Crystal	Space group	observed	Method	Remark	Result
ordered Cs0.5Rb0.5BaHfTaO6	P-4m2	-	HSE06 hybrid DFT	-	calculated minimum direct band gap 4.31 eV
CaPtO3	Cmcm	-	HSE06 hybrid DFT	-	calculated minimum direct band gap 3.24 eV; calculated Eg (with SOC) 3.16 eV
CsBa2Mo2ReO12	C2/c	-	HSE06 hybrid DFT	-	calculated minimum direct band gap 4.71 eV
monoclinic double perovskite Sr2CaMoO6	-	optical gap = 2.7 eV (at room temperature, from the onset of optical absorption)	HSE06 hybrid DFT	-	calculated minimum direct band gap 3.84 eV
Si5As6O25	R3	-	r2SCAN meta-GGA	-	calculated minimum direct band gap 3.44 eV
Be3GePN5	C2	-	HSE06 hybrid DFT	-	calculated minimum direct band gap 4.60 eV; calculated Eg (with SOC) 4.59 eV
TiNb2MoO10	P21	-	HSE06 hybrid DFT	-	calculated minimum direct band gap 3.51 eV
YWO4	P-1	-	HSE06 hybrid DFT	-	calculated minimum direct band gap 2.23 eV
orthorhombic YInO3	-	YInO3 (P63cm): band gap = 3.8 eV (powder, diffuse reflectance edge)	r²SCANh	-	calculated minimum direct band gap 4.27 eV; calculated Eg (with SOC) 4.27 eV; D_calc 6.52 g cm⁻³; energy relative to competing phases 42 meV/atom
Cs4Zn3As2S2	Pccm	-	HSE06+D3	-	calculated minimum direct band gap 0.20 eV; calculated Eg (with SOC) 0.13 eV; D_calc 5.09 g cm⁻³; energy relative to competing phases 34 meV/atom
Zn2SbN3	Imm2	Zn2SbN3 (alloy, P63mc): band gap = 1.55 eV (film, 4.25 K, near-band-edge photoluminescence)	HSE06 hybrid DFT	-	calculated minimum direct band gap 1.00 eV; calculated Eg (with SOC) 0.96 eV
cubic CsLiMoO4	-	optical gap = 4.2 eV (single crystal, optical absorption edge)	HSE06 hybrid DFT	-	calculated minimum direct band gap 6.15 eV
Ho2SiO4Te	Pbcm	-	HSE06 hybrid DFT	4f levels left out	calculated minimum direct band gap 2.77 eV; calculated Eg (with SOC) 2.72 eV
ZnBeS2	Pmc21	-	HSE06 hybrid DFT	-	calculated minimum direct band gap 4.51 eV
BaSc2Se4	Cmcm	-	r²SCAN+rVV10	-	calculated minimum direct band gap 1.22 eV
CsAs2S3	Pmmn	-	HSE06 hybrid DFT	-	calculated minimum direct band gap 2.71 eV
Li3SiS	R-3m	-	HSE06 hybrid DFT	-	calculated minimum direct band gap 1.79 eV
ZnSnSb2	I-42d	band gap = 0.4 eV, density = 5.752 g/cm³ (chalcopyrite, X-ray)	HSE06+D3	-	calculated minimum direct band gap 0.78 eV; D_calc 5.89 g cm⁻³; energy relative to competing phases -3 meV/atom
KInSe	Cmcm	-	HSE06 hybrid DFT	-	calculated minimum direct band gap 0.64 eV; calculated Eg (with SOC) 0.58 eV
SbO(PO4)	C2/c	-	r²SCAN+rVV10	-	calculated minimum direct band gap 3.77 eV
λ-Ta2O5	-	Ta2O5 (Amm2): band gap = 4.0 eV (powder, diffuse reflectance); Ta2O5 (phase not stated): density = 7.8 g/cm³	HSE06 hybrid DFT	-	calculated minimum direct band gap 3.77 eV; D_calc 8.53 g cm⁻³; energy relative to competing phases 32 meV/atom
Bi2O3	P-421c	band gap = 2.58 eV (β, tetragonal)	HSE06 hybrid DFT	-	calculated minimum direct band gap 2.68 eV
Rb2ThO3	Immm	-	HSE06 hybrid DFT	-	calculated minimum direct band gap 4.04 eV
Gd20O23(O2)7	C2/m	-	HSE06 hybrid DFT	-	calculated minimum direct band gap 4.71 eV